Computed values

At the GGA-PBEsol level, Ru$_3$Co$_3$Ta$_2$ (Fmmm) shows a computed band gap of 0.0 eV.
At the PET-OMat-S (machine-learned potential) level, IrVSi (F-43m) shows a mean atomic volume of 16 A^3/atom.
According to GGA-PBEsol, AuHf (P4/mmm) has a basal-plane resistivity due to electron-phonon scattering at 300 K of 19.52 μΩ cm, a phonon resistivity ρ$_{ph}$ parallel to c at T = 300 K of 24.54 μΩ cm, an electron-phonon coupling parameter of 0.825 and a mean free path l$_e$ of conduction electrons at 300 K of 3.371 nm.
At the GGA-PBEsol level, Hg4CdS5 (I-4m2) shows a wavenumber of the lowest-lying optical phonon at the Brillouin zone centre (negative if imaginary) of 22.74 1/cm.
According to GGA-PBEsol, PtSi (P4/nmm) has a C$_{33}$ of 440.8 GPa, a C$_{44}$ of 98.10 GPa, a ν$_{VRH}$ of 0.316, a longitudinal sound velocity v$_l$ (polycrystalline) of 4.942 km/s, an isotropic aggregate V$_S$ of 2.562 km/s and an elastic Debye temperature θ$_D$ of 351.4 K.
At the GGA-PBEsol level, Sn$_2$Ba$_3$O$_7$ (Cmmm) shows a computed lowest direct band-gap energy E$_{dir}$ of 1.973 eV.
At the GGA-PBEsol level, Al$_4$In$_2$P$_3$As$_3$ (P3m1) shows a C$_{13}$ of 37.73 GPa, a C$_{33}$ of 147.4 GPa, a C$_{44}$ of 29.41 GPa, a ν$_{VRH}$ of 0.285, a H$_V$ (empirical estimate) of 5.484 GPa and a longitudinal sound velocity v$_l$ (polycrystalline) of 5.564 km/s.
According to SevenNet-l3i5 (machine-learned potential), MoScB$_2$ (Amm2) has a ΔE$_f$ of -0.6 eV atom⁻¹.
At the PET-OMAD-S+D3(BJ) (machine-learned potential) level, MgSrPCl (P3m1) shows a ΔE$_f$ of -1.5 eV atom⁻¹.
According to r²SCAN, TiW$_2$SiC$_4$ (P3m1) has a D(E) averaged from about 0.2 eV below to about 0.2 eV above E$_F$ of 0.464 states/eV per atom.
At the MACE-MPA-0 (machine-learned potential) level, VTiGe (P-62m) shows a mean atomic volume of 15 A^3/atom.
According to r²SCAN, ordered Cd$_{0.6}$Zn$_{0.4}$Te (R3m) (under uniaxial strain of +3% in the [11-20] direction) (remark: without LO-TO splitting) has a top zone-centre optical mode of 184 1/cm.
According to GGA-PBEsol, ordered InP$_{0.8}$Sb$_{0.2}$ (Cm) (under uniaxial strain of +2% in the [100] direction) has a mean atomic volume of 27 A^3/atom.
According to HSE06, Ga$_5$N$_2$As$_2$Sb (R3m) ((0001) plane strained biaxially by +1%) has a computed band gap of 0.0 eV.
According to PET-OMat-S (machine-learned potential), TiAgAl (P63/mmc) has a mean atomic volume of 17 A^3/atom.
At the HSE06 level, VGaBa$_2$O$_6$ (Fm-3m) shows a computed band gap of 2.9 eV.
At the r²SCAN level, CdLi$_2$SiSe$_2$Te$_2$ (C2) shows a m$_h$* (harmonic average over directions) of 1.181 m_0.
According to GGA-PBEsol, IrRbCs$_2$O$_6$ (Fm-3m) has a mean atomic volume of 19 A^3/atom.
At the TASK level, lithium aluminum diselenide (P-3m1) (same cell size and shape as LiAlS$_2$) shows a computed band gap of 3.2 eV. Experimentally, unstrained LiAlSe2 (Pna21) has a band gap of 3.6 eV (powder, optical band gap).
According to r²SCAN, gallium mononitride (P4$_2$/mnm) has a Voigt–Reuss–Hill shear modulus of 89.02 GPa, a Young's modulus E in the Hill approximation of 230.1 GPa, an energy relative to wurtzite of 56.54 meV atom⁻¹, a ν$_{VRH}$ of 0.293 and a H$_V$ (empirical estimate) of 13.44 GPa. In experiments on GaN (P63mc), the Young's modulus is 308 GPa (single crystal) and the Poisson's ratio is 0.23 (biaxial strain, survey of literature data, x-ray lattice strain). In experiments on GaN (phase not stated), the Vickers hardness is 10.8 GPa (single crystal, 298 K, average over 0.5-3 N loads). In experiments on GaN (wurtzite, P63mc), the shear modulus is 121 GPa (single crystal, indentation).
According to HSE06, Zn$_4$AuIr$_2$ (Cmmm) (remark: doubtful: it includes the strain energy of another functional's geometry) has a ΔE$_f$ of -0.3 eV atom⁻¹.
According to PBE0, Al$_2$CaSe$_4$ (I422) has a computed band gap of 4.4 eV.
At the LDA level, cubic BaTiO3 (Pm-3m) shows a maximum zone-centre phonon frequency ω$_{max}$ of the modelled cell of 771.4 1/cm.
At the PET-OMAD-S (machine-learned potential) level, Ba$_3$S$_2$Te (P-3m1) (same cell size and shape as Pb$_3$S$_2$Te) (remark: without LO-TO splitting) shows a top zone-centre optical mode of 271 1/cm.